With PET-OMat-S (machine-learned potential), we obtain for SiGe [P3m1] (+1.2% uniaxial strain along [11-20]) (remark: without LO-TO splitting) a highest phonon wavenumber at q = 0 (without LO–TO splitting) of 465 1/cm. When Si0.5Ge0.5 (diamond-type random alloy, Fd-3m) is measured, the highest zone-centre phonon is 490 cm⁻¹ (film, 300 K, Raman scattering). Calculations on MgZnO2 [R-3m] with r2SCAN+D3(BJ) (remark: doubtful: it includes the strain energy of another functional's geometry) yield a total energy with respect to the R3m structure of -40.18 meV/atom. With DFT-r2SCAN, we obtain for ScCr5Sn2C2 [I4/mmm] (remark: doubtful: it includes the strain energy of another functional's geometry) a heat of formation of -0.04 eV per atom. With LAK, we obtain for a sheet of In₅GaTe₂Se₄ (biaxial strain ε_∥ = +1.5%) (remark: doubtful) an ionization potential of 5.98 eV. With DFT-PBEsol, we obtain for CsAsI₄ [Cmmm] (fixed CsScI₄ cell) a calculated band gap of 0.98 eV. With DFT-PBEsol, we obtain for Hf₃Mo₂CrN₆ [P3m1] (under uniaxial strain of -2% in the [112̄0] direction) (remark: not the ground state) a magnetic moment of 0.15 μ_B/atom. Calculations on CsKPdBr₄ [Pmmm] (sheared by +2.25% between the [100] and [010] axes) with DFT-PBE yield a calculated band gap of 1.30 eV. Calculations on InN (indium nitride) (under uniaxial strain of -1.5% in the [0001] direction) with PET-MAD-S 1.6 (machine-learned potential) (remark: without LO-TO splitting) yield a highest phonon wavenumber at q = 0 (without LO–TO splitting) of 572 1/cm. In experiments on InN (F-43m), the highest zone-centre phonon is 457 cm⁻¹ (film, Raman scattering). Calculations on elpasolite Cs₂NaBiF₆ [Fm3̄m] (fixed Cs₂NaYF₆ cell) with DFT-PBE yield a lowest zone-centre optic mode frequency (negative when imaginary) of 47.47 1/cm. With DFT (LDA), we obtain for Ru₂CoNiAl₄ [Cmmm] (-2% biaxial strain parallel to (001)) a calculated band gap of 0.00 eV. With DFT-PBEsol, we obtain for Fe₃Co₂ [I4/mmm] ((001) in-plane biaxial strain of +2.25%, no out-of-plane cell relaxation) a largest on-site spin moment of 2.755 μB and a direction-averaged in-plane stress σ_ip (positive for tension) of 9.666 GPa. With DFT-PBE, we obtain for CoCu [P-6m2] a longitudinal wave velocity of the polycrystalline aggregate of 5.325 km s⁻¹, a v_t (polycrystal) of 2.689 km s⁻¹ and a Θ_D (elastic) of 397.9 K. With MACE-MPA-0 (machine-learned potential), we obtain for TiSiO₄ (titanium orthosilicate) [P2₁] a Voigt–Reuss–Hill shear modulus of 19.89 GPa, a Hill-averaged Young's modulus of 39.80 GPa, a Poisson's ratio (Voigt–Reuss–Hill average) of 0.001, a longitudinal wave velocity of the polycrystalline aggregate of 4.303 km s⁻¹, a v_t (polycrystal) of 3.042 km s⁻¹ and a Θ_D (elastic) of 374.5 K. With DFT-PBE, we obtain for ZrSiC₂ [P6₃mc] a mean atomic volume of 13.4 A^3/atom. Calculations on Sn₂GeTe₃ [P3̄m1] (under uniaxial strain of +2.4% in the [11̄00] direction) with PET-OMAD-S (machine-learned potential) yield a mean atomic volume of 29.3 A^3/atom. Calculations on ScMg₂Se₃F [P6̄m2] with DFT-HSE06 yield a calculated direct gap E_g,dir of 2.566 eV. With rSCAN, we obtain for TaVMoO8 [Cm] (-4.5% biaxial strain in the (100) plane) a calculated band gap of 1.14 eV. Calculations on SnGe [F222] (-3.6% biaxial strain parallel to (100)) with DFT-PBEsol yield a first-shell Sn bond distance (max.) of 3.154 Å and a (100) out-of-plane strain of 3.797 %. With DFT-HSE06, we obtain for HfGe₃O₈ [Pmmm] a calculated direct gap E_g,dir of 2.775 eV. With DFT-PBEsol, we obtain for Sn2GeSi2 [Imm2] (+1.2% uniaxial strain along [100]) a mean atomic volume of 26.0 A^3/atom. With DFT-r2SCAN, we obtain for 2H delafossite copper indium oxide (sheared by +2.4% between the [112̄0] and [0001] axes) a calculated direct gap E_g,dir of 1.181 eV. Calculations on PbTaSbO₆ [F4̄3m] with DFT-PBEsol (remark: without LO-TO splitting) yield a highest phonon wavenumber at q = 0 (without LO–TO splitting) of 916 1/cm. With WC, we obtain for MgSiO3 [R3c] (-1.2% biaxial strain in the (0001) plane) a CBM effective mass of 0.44 mₑ. With DFT-PBEsol, we obtain for Hg₂O (mercury(I) oxide) [Pn3̄m] a crystal density of 10.15 g/cm³, a mean nearest-neighbor separation of 2.229 Å, a unit-cell edge length a of 5.148 Å and a mean bond length between the Hg site and its 2 nearest neighbours of 2.229 Å.